Calculated properties

PBEsol predicts that monoclinic RuVO₄ (space group #14) has an a of 4.786 Å, a unit cell dimension b of 4.768 Å, a lattice constant c of 4.778 Å, a mass per unit volume of 6.580 g/cm^3, a mean NN distance of 1.929 Å and an interaxial angle β in the conventional cell of 90.47 °. Measurements on Ba2Bi2O5 (P21/c) find a = 7.341, b = 7.579, c = 6.072 Å (synchrotron X-ray and neutron powder diffraction, on the paper's own axes). r2SCAN gives monoclinic Ba₂Bi₂O₅ (space group #14) (-1.2% biaxial strain in the (001) plane) an a of 7.326 Å, a unit cell dimension b of 7.453 Å, a lattice constant c of 6.250 Å, a mass per unit volume of 7.665 g/cm^3, a mean NN distance of 2.204 Å and a shortest Bi nearest-neighbour distance of 2.066 Å. In experiments on NaNbO3 (R-3), a = 5.343, c = 15.649 Å (time-of-flight powder neutron diffraction). In experiments on NaNbO3 (orthorhombic, Pbcm), the density is 4.55 g/cm³. PBEsol predicts that ilmenite-type NaNbO₃ has an a of 5.327 Å, a lattice constant c of 15.58 Å, a mass per unit volume of 4.264 g/cm^3 and a mean NN distance of 1.984 Å. PBE predicts that monoclinic Dy₃Pd₂Ni (space group #11) has an a of 5.531 Å, a unit cell dimension b of 4.468 Å, a lattice constant c of 10.55 Å and an interaxial angle β in the conventional cell of 97.10 °. PBEsol predicts that orthorhombic Zr₂NiAuIn (space group #65) has an a of 10.26 Å, a unit cell dimension b of 10.60 Å, a lattice constant c of 3.375 Å, a mass per unit volume of 10.00 g/cm^3 and a mean NN distance of 2.668 Å. r2SCAN+D3(BJ) gives trigonal W₂MoS₆ (space group #156) (+3% biaxial strain in the (0001) plane) an a of 3.265 Å, a lattice constant c of 18.26 Å, a mass per unit volume of 6.461 g/cm^3, a mean NN distance of 2.426 Å, a shortest S nearest-neighbour distance of 2.424 Å and a distance from sulfur to the furthest atom in its first coordination sphere of 2.427 Å. Measurements on Ge (P63/mmc) find a = 3.99, c = 13.107 Å (4-layer polytype, powder X-ray diffraction refinement). Measurements on Ge (diamond, Fd-3m) find a density of 5.32 g/cm³ (298 K). PBEsol gives 4H-Ge an a of 4.016 Å, a lattice constant c of 13.15 Å, a mass per unit volume of 5.251 g/cm^3 and a mean NN distance of 2.457 Å. Experiment gives GaSb (F-43m) at ambient pressure a density of 5.6 g/cm³ (solid at its melting point). r2SCAN predicts that rhombohedral GaSb (space group #166) (at 2 GPa) has an a of 3.295 Å, a lattice constant c of 14.62 Å, a mass per unit volume of 6.941 g/cm^3, a mean NN distance of 3.091 Å and a ⟨dNN⟩ (Ga site, 12-fold coordination) of 3.193 Å. PBE predicts that monoclinic PtPd₂NiSi₄ (space group #6) (+1.6% biaxial strain in the (100) plane) has an a of 5.444 Å, a unit cell dimension b of 3.544 Å, a lattice constant c of 6.107 Å, a mass per unit volume of 8.159 g/cm^3, a mean NN distance of 2.406 Å and a shortest Pt nearest-neighbour distance of 2.487 Å. PBE gives monoclinic Li₆TaNbO₁₆ (space group #5) an a of 10.01 Å, a unit cell dimension b of 5.659 Å, a lattice constant c of 10.01 Å, a mass per unit volume of 3.588 g/cm^3, a mean NN distance of 1.697 Å and an interaxial angle β in the conventional cell of 111.2 °. rev-vdW-DF2 predicts that trigonal ScGe₂SbTe₅ (space group #156) has an a of 4.215 Å, a lattice constant c of 17.04 Å, a mass per unit volume of 6.016 g/cm^3, a mean NN distance of 2.929 Å, a shortest Sc nearest-neighbour distance of 2.889 Å and a distance from scandium to the furthest atom in its first coordination sphere of 3.012 Å. When Cu (Fm-3m) is measured, a = 3.61 Å (cubic) and the density is 8900 kg/m³ (300 K). PBE predicts that Cu has an a of 3.640 Å, a mass per unit volume of 8.748 g/cm^3 and a mean NN distance of 2.574 Å. PBEsol gives trigonal CdCu₂O₃ (space group #156) an a of 3.269 Å, a lattice constant c of 16.29 Å, a mass per unit volume of 6.334 g/cm^3, a mean NN distance of 1.987 Å, a shortest O nearest-neighbour distance of 1.908 Å and a distance from oxygen to the furthest atom in its first coordination sphere of 2.191 Å. PBE gives trigonal PtAuSn₂ (space group #164) an a of 4.289 Å, a lattice constant c of 5.579 Å, a mass per unit volume of 11.76 g/cm^3 and a mean NN distance of 2.786 Å. r2SCAN gives Ta2MoRu3Si3 (space group Amm2) an a of 3.755 Å, a unit cell dimension b of 10.77 Å, a lattice constant c of 6.407 Å, a mass per unit volume of 10.83 g/cm^3 and a mean NN distance of 2.494 Å. PBEsol predicts that Nb3CS2 (space group P-3m1) (at 9 GPa) has an a of 3.089 Å, a lattice constant c of 19.50 Å, a mass per unit volume of 7.316 g/cm^3, a mean NN distance of 2.355 Å, a shortest C nearest-neighbour distance of 2.145 Å and a distance from carbon to the furthest atom in its first coordination sphere of 2.204 Å.